Calculated properties

Calculations on ZnAuTa<sub>2</sub> [P4/mmm, tetragonal] with OFR2 yield a volume per atom of 16.2 A^3/atom.
Measurements on SnO2 (P42/mnm) find a volume of 11.91 Å³/atom (diffraction). With HSE, we obtain for SnO<sub>2</sub> [C2/m, monoclinic] a volume per atom of 12.7 A^3/atom.
With r2SCAN+SOC, we obtain for Zn<sub>5</sub>Pt [P2/m, monoclinic] a volume per atom of 13.9 A^3/atom.
Calculations on SnPd<sub>2</sub>Ag<sub>2</sub>Sb [P4mm, tetragonal] with r²SCAN yield a volume per atom of 18.9 A^3/atom.
Calculations on Mg<sub>2</sub>BaO<sub>3</sub> [Immm, orthorhombic] (-1.5% (010) biaxial strain) with MACE-MPA-0 (machine-learned potential) yield a volume per atom of 13.4 A^3/atom.
With r2SCAN+rVV10, we obtain for FeOCl-type HfNCl a volume per atom of 19.0 A^3/atom.
Calculations on Zn<sub>3</sub>MgSTe<sub>2</sub>Se [Pmm2, orthorhombic] with r²SCAN yield a volume per atom of 25.7 A^3/atom.
In the lab, Ca2SiO4 (Pnma) shows a volume of 14.02 Å³/atom (diffraction). Calculations on calcio-olivine (Ca<sub>2</sub>SiO<sub>4</sub>) with rigid-ion Morse (force field) yield a volume per atom of 13.9 A^3/atom.
Calculations on Al<sub>4</sub>AsO<sub>3</sub> [I4/mmm, tetragonal] with LDA yield a volume per atom of 12.9 A^3/atom.
With PET-MAD-S 1.6 (machine-learned potential), we obtain for Ga5AlP3As3 [P3m1] a volume per atom of 21.5 A^3/atom.
With vdW-DF3-opt1, we obtain for Sc2Ni8AlIn [Immm] a volume per atom of 13.5 A^3/atom.
With r2SCAN+rVV10, we obtain for Cu2MoBr6 [R-3] a volume per atom of 25.5 A^3/atom.
Calculations on CuAcF<sub>6</sub> [C2/m, monoclinic] with r²SCAN yield a volume per atom of 12.7 A^3/atom.
When RuTa (P4/mmm) is measured, the volume is 15.96 Å³/atom (diffraction). With SOGGA11, we obtain for RuTa [P4/nmm, tetragonal] a volume per atom of 16.4 A^3/atom.
Experiment gives unstrained IrV (Cmmm) a volume of 13.67 Å³/atom (diffraction). Calculations on orthorhombic IrV (uniaxial strain ε = -1.5% along [100]) with SG4 yield a volume per atom of 13.3 A^3/atom.
With GGA-PBEsol, we obtain for ordered Sc<sub>0.5</sub>Al<sub>0.5</sub>N [R3m, rhombohedral] (6 GPa) a volume per atom of 11.9 A^3/atom.
With r²SCAN, we obtain for CuRh<sub>2</sub>Zr<sub>3</sub> [P4/mmm, tetragonal] a volume per atom of 17.5 A^3/atom.
With HISS+SOC, we obtain for Cu<sub>2</sub>Pt<sub>2</sub>AsPS<sub>4</sub> [Cm, monoclinic] (4 GPa) a volume per atom of 16.3 A^3/atom.
With HSE, we obtain for MgNa<sub>2</sub>SiS<sub>4</sub> [I-42m, tetragonal] a volume per atom of 20.3 A^3/atom.
With MACE-MPA-0 (machine-learned potential), we obtain for epsilon1-Cu3Ge [Pmmn] (-1% uniaxial strain along [001]) a volume per atom of 12.8 A^3/atom.
In experiments on unstrained GaSe (P63/mmc), the volume is 24.24 Å³/atom (diffraction). With PET-OMat-S+D3(BJ) (machine-learned potential), we obtain for β-GaSe [P63/mmc] (-1.5% uniaxial strain along [1-100]) a volume per atom of 24.3 A^3/atom.
With Stillinger-Weber (force field), we obtain for Cd<sub>5</sub>S<sub>2</sub>SeTe<sub>2</sub> [I-4m2, tetragonal] a volume per atom of 28.8 A^3/atom.
With LDA, we obtain for Zr<sub>2</sub>ZnN [R-3m, rhombohedral] a volume per atom of 15.4 A^3/atom.
With PET-OMAD-S (machine-learned potential), we obtain for La<sub>2</sub>Mg<sub>2</sub>Sb<sub>2</sub>N [I4/mmm, tetragonal] a volume per atom of 23.3 A^3/atom.
With r²SCAN, we obtain for In<sub>2</sub>NiPd [P4/mmm, tetragonal] a volume per atom of 16.3 A^3/atom.
Calculations on Zr3WN4 [Pmm2] with GGA-PBEsol yield a volume per atom of 11.2 A^3/atom.
Calculations on Na<sub>4</sub>H<sub>2</sub>O<sub>2</sub>BrCl [Pm, monoclinic] (uniaxial strain ε = -2% along [010]) with r²SCAN yield a volume per atom of 15.7 A^3/atom.
With HSE, we obtain for RhZrTi<sub>2</sub> [P4/mmm, tetragonal] a volume per atom of 17.1 A^3/atom.
Calculations on MgHfIrAl [F-43m] with HSE yield a volume per atom of 16.6 A^3/atom.
With LAK, we obtain for GaZnNiRu [F-43m, cubic] a volume per atom of 13.2 A^3/atom.
With SOGGA11, we obtain for NbMo4Pt2Ru [P-4m2] a volume per atom of 15.6 A^3/atom.
With r²SCAN, we obtain for CuAg<sub>2</sub>Mg [I4/mmm, tetragonal] (+1.2% (110) biaxial strain) a volume per atom of 16.2 A^3/atom.